Simulation summary

Q: What does DFT-r2SCAN give for YCuSi [P63/mmc]?
A: The volume is 18.6 Å³ per atom.
As measured, it has a volume of 18.49 Å³/atom (diffraction).

Task: estimate the DFT-r2SCAN result for RuGa₂Sn [P4₂/mnm].
Answer: volume 18.8 Å³ per atom

Task: estimate the DFT-r2SCAN result for Li₃InP₂ [I4̄2d].
Answer: volume 18.1 Å³ per atom

Q: What does r2SCAN+rVV10 give for B₂SeS [R3m]?
A: The volume is 15.0 Å³ per atom.

Task: estimate the DFT-r2SCAN result for BaHgGe [P6̄m2].
Answer: volume 30.6 Å³ per atom

Task: estimate the DFT-r2SCAN result for Si35BC35N [P31m].
Answer: volume 10.2 Å³ per atom

Q: What does r2SCAN+D4 give for NbOBr3 [P-421m]?
A: The volume is 26.8 Å³ per atom.

Q: What does DFT-r2SCAN give for AlAsO4 [I-4]?
A: The volume is 16.4 Å³ per atom.
As measured, AlAsO4 (P3121) has a volume of 13.61 Å³/atom (173 K, diffraction).

Task: estimate the DFT-r2SCAN result for BaBi2Nb2O9 [I4/mmm].
Answer: volume 13.7 Å³ per atom

Q: What does DFT-r2SCAN give for pyrite-type osmium ditelluride?
A: The volume is 22.3 Å³ per atom.
When it is measured, the volume is 21.81 Å³/atom (diffraction).

Task: estimate the r2SCAN+rVV10 result for BaSrNI [R-3m].
Answer: volume 28.8 Å³ per atom

Task: estimate the DFT-r2SCAN result for YAuGe [P6₃mc].
Answer: volume 20.9 Å³ per atom
In experiments on YAuGe (P63mc), the volume is 20.52 Å³/atom (diffraction).

Task: estimate the DFT-r2SCAN result for NaLaGeSe₄ [P2₁].
Answer: volume 29.4 Å³ per atom

Task: estimate the DFT-r2SCAN result for LiTiIr2 [P4/mmm].
Answer: volume 13.4 Å³ per atom

Task: estimate the DFT-r2SCAN result for NaLiCd₂ [P4/mmm].
Answer: volume 21.6 Å³ per atom

Task: estimate the DFT-r2SCAN result for SrSiH [R-3m].
Answer: volume 19.9 Å³ per atom

Task: estimate the DFT-r2SCAN result for RbSeO₂F [Ama2] (spin-unpolarized).
Answer: volume 20.4 Å³ per atom

Task: estimate the r2SCAN+rVV10 result for CsCdSb [P6₃/mmc].
Answer: volume 39.7 Å³ per atom

Q: What does r2SCAN+rVV10 give for ZrO₂SCl₄ [P1̄]?
A: The volume is 23.4 Å³ per atom.

Task: estimate the r2SCAN+rVV10 result for LaCu₄PO [P3̄m1].
Answer: volume 14.2 Å³ per atom

Q: What does rev-vdW-DF2 give for PtTe2 [P-3m1]?
A: The volume is 25.1 Å³ per atom.
When it is measured, the volume is 24.43 Å³/atom (diffraction).

Task: estimate the DFT-r2SCAN result for CsAlSe₂ [C2/c].
Answer: volume 34.8 Å³ per atom

Q: What does DFT-r2SCAN give for Ac₂Hf₃O₉ [C2/m]?
A: The volume is 14.9 Å³ per atom.

Task: estimate the optB86b-vdW result for tellurium monoiodide [Cm].
Answer: volume 36.8 Å³ per atom
Experimentally, TeI (P-1) has a volume of 38.50 Å³/atom (diffraction).

Task: estimate the rev-vdW-DF2 result for Sr₂OsN₃ [Imm2].
Answer: volume 16.1 Å³ per atom

Task: estimate the DFT-PBEsol result for Na2BaSiO4 [I-42m].
Answer: volume 13.9 Å³ per atom

Task: estimate the DFT-HSE06 result for LuCu₂Se₂I [R3m].
Answer: volume 24.4 Å³ per atom

Q: What does r2SCAN+rVV10 give for LuRh₃B₂ [P6/mmm]?
A: The volume is 12.8 Å³ per atom.

Q: What does r2SCAN+rVV10 give for Rb2HfI6 [P4/mnc]?
A: The volume is 41.6 Å³ per atom.

Task: estimate the DFT-r2SCAN result for RbPdH₃ [I4/mcm].
Answer: volume 14.3 Å³ per atom

Task: estimate the r2SCAN+rVV10 result for AgAuTe [C222].
Answer: volume 25.3 Å³ per atom

Q: What does r2SCAN+rVV10 give for BiPdTe [P3m1]?
A: The volume is 25.5 Å³ per atom.